{"formula": "triclinic FePdF5", "sg": "P-1", "xc": "DFT-HSE06", "computed band gap [eV]": 3.76}
{"formula": "freieslebenite AgPbSbS3", "xc": "DFT-r2SCAN", "magnetic moment [μB per atom]": 0.00}
{"formula": "tetragonal BaZrN2", "sg": "P4/nmm", "xc": "G0W0 with the Wannier-Mott model (from r2SCAN)", "energy of the lowest direct exciton by G0W0 and the Bethe-Salpeter equation [eV]": 2.13}
{"formula": "orthorhombic WNiB", "sg": "Cmcm", "xc": "DFT-r2SCAN", "volume [Å³ per atom]": 10.4}
{"formula": "tetragonal MgMn2ZnGe2", "sg": "P4mm", "xc": "DFT-r2SCAN", "magnetic moment [μB per atom]": 0.00}
{"formula": "cubic LaOBr", "sg": "P213", "xc": "HSEsol", "volume [Å³ per atom]": 22.0, "experiment": "LaOBr (P4/nmm): volume 21.07 Å³/atom (diffraction)"}
{"formula": "trigonal Fe3Si2Te6", "sg": "P-31c", "xc": "DFT-r2SCAN", "volume [Å³ per atom]": 26.3}
{"formula": "SrBiO2Br", "sg": "Cmcm", "xc": "DFT-PBE", "density [g/cm³]": 6.14, "energy above competing phases [meV/atom]": -96, "cohesive energy [eV/atom]": 4.29}
{"formula": "monoclinic MnO(OH)", "sg": "Cm", "xc": "r2SCAN+rVV10", "computed band gap [eV]": 1.23}
{"formula": "tetragonal Cr5MnAs2", "sg": "P-4m2", "case": "ISPIN = 1", "xc": "DFT-PBE", "bulk modulus [GPa]": 236}
{"formula": "ScZnAsS", "sg": "P63mc", "xc": "DFT-r2SCAN", "volume [Å³ per atom]": 20.5}
{"formula": "orthorhombic CuPdS2", "sg": "Pmna", "xc": "DFT-r2SCAN", "density [g/cm³]": 5.30, "energy above competing phases [meV/atom]": 31, "cohesive energy [eV/atom]": 3.82, "states at Fermi level [per eV per atom]": 0.29}
{"formula": "tetragonal KCdSb", "sg": "P4/nmm", "xc": "DFT-PBE", "density [g/cm³]": 4.58, "energy above competing phases [meV/atom]": -101, "cohesive energy [eV/atom]": 1.85, "states at Fermi level [per eV per atom]": 0.10}
{"formula": "tetragonal KCdInAs2", "sg": "I-4m2", "xc": "r2SCAN+rVV10", "formation energy [eV per atom]": -0.42}
{"formula": "BaHg3Tl", "sg": "I-4m2", "xc": "DFT-r2SCAN", "density [g/cm³]": 10.43, "cohesive energy [eV/atom]": 1.49, "states at Fermi level [per eV per atom]": 0.50}
{"formula": "rock-salt CsCl", "sg": "Fm-3m", "xc": "optB86b-vdW", "density [g/cm³]": 3.38, "experiment": "density 3.23 g/cm³ (halite type, high-temperature phase)"}
{"formula": "trigonal Cu2MnS2", "sg": "P-3m1", "xc": "r2SCAN+rVV10", "density [g/cm³]": 5.40, "energy above competing phases [meV/atom]": 50, "cohesive energy [eV/atom]": 4.10}
{"formula": "trigonal Ba2BiO3I", "sg": "P3m1", "xc": "r2SCANh", "formation energy [eV per atom]": -2.02}
{"formula": "Heusler YCu2In", "sg": "Fm-3m", "xc": "DFT-PBE", "density [g/cm³]": 7.46, "energy above competing phases [meV/atom]": 28, "cohesive energy [eV/atom]": 3.72, "states at Fermi level [per eV per atom]": 0.37}
{"formula": "cubic Na2CoCl4", "sg": "Fd-3m", "xc": "r2SCAN+U", "largest atomic moment [μB]": 2.62, "magnetisation [T]": 0.00, "lead of parallel spins over the best other order [meV per magnetic atom]": -1}
{"formula": "tetragonal NaRuSb", "sg": "P4/nmm", "xc": "DFT-r2SCAN", "formation energy [eV per atom]": -0.32}
{"formula": "BiI3", "sg": "R-3c", "xc": "DFT-PBE", "density [g/cm³]": 5.47, "energy above competing phases [meV/atom]": 78, "cohesive energy [eV/atom]": 2.02, "experiment": "BiI3 (R-3): cohesive energy 1.62 eV per atom (heats of formation); BiI3 (hexagonal, R-3): density 5.78 g/cm³ (298 K)"}
{"formula": "tetragonal YMnSi", "sg": "I4/mmm", "xc": "DFT-r2SCAN", "computed band gap [eV]": 0.00}
{"formula": "orthorhombic WFeSi", "sg": "Cmcm", "xc": "DFT-r2SCAN", "shear modulus [GPa]": 155, "Young's modulus [GPa]": 390}
{"formula": "cubic Cs2NaMoF6", "sg": "Fm-3m", "xc": "DFT-r2SCAN", "largest atomic moment [μB]": 1.72, "magnetisation [T]": 0.00, "lead of parallel spins over the best other order [meV per magnetic atom]": 0.0}
{"formula": "tetragonal Li2BaSnSe4", "sg": "I-42m", "xc": "r2SCAN+rVV10", "formation energy [eV per atom]": -1.36}
{"formula": "orthorhombic NaAgS", "sg": "Cmcm", "xc": "HSEsol", "magnetic moment [μB per atom]": 0.00}
{"formula": "tetragonal Cu6SnWS8", "sg": "P-4m2", "xc": "DFT-r2SCAN", "formation energy [eV per atom]": -0.44}
{"formula": "hexagonal LaPtSn", "sg": "P63/mmc", "xc": "DFT-PBE", "formation energy [eV per atom]": -0.98}
{"formula": "cubic BeTi2O4", "sg": "Fd-3m", "xc": "DFT-PBE", "formation energy [eV per atom]": -2.77}
{"formula": "orthorhombic CsLiFe2O4", "sg": "Pma2", "xc": "DFT-r2SCAN", "volume [Å³ per atom]": 15.6}
{"formula": "arsenolite (As2O3)", "xc": "DFT-HSE06", "computed least direct gap [eV]": 5.47, "experiment": "band gap 4.0 eV (senarmontite type)"}